- thortveitite-type calcium pyroarsenate: PBE0 computed min. direct gap 6.134 eV
- Pb2LaTaO6 (space group R-3): PBEsol computed min. direct gap 2.748 eV
- La2Zr2O7 (lanthanum zirconate) (space group Fd-3m), ε_[001] = -1.6%, uniaxial: HSE06@PBE computed min. direct gap 5.608 eV
- SrTi2GeO6 (space group P4/mmm), at 4 GPa: B3LYP computed min. direct gap 3.950 eV
- Sc3GaN4 (space group Pm): HSE06 computed min. direct gap 2.389 eV
- Al2B2N3P (space group Pmm2), P = 1 GPa: HSE06@PBE computed min. direct gap 2.699 eV
- Ge3SiO8 (space group P2/m), +0.8% equibiaxial strain in (010): GW (G0W0 from PBE) computed min. direct gap 4.205 eV
- monoclinic hafnium oxide (space group P2_1/c): PBEsol computed min. direct gap 3.975 eV; vs experiment: smallest direct gap = 5.61 eV (monoclinic, powder, 300 K, diffuse reflectance)
- SnSiO4 (space group Cmmm), +1.5% equibiaxial strain in (001): GW (G0W0 from PBE) computed min. direct gap 3.847 eV
- Li2SbNbO6 (space group R-3), -1% uniaxial strain along [11-20]: PW91 computed min. direct gap 3.362 eV
- Al2Ga4P3As3 (space group P1), ε_[010] = -3%, uniaxial: HSEsol computed min. direct gap 2.114 eV
- KO4Cl (space group F-43m): HSE06 computed min. direct gap 6.911 eV; vs experiment: KO4Cl (Pnma): band gap = 6.0 eV (approximate value)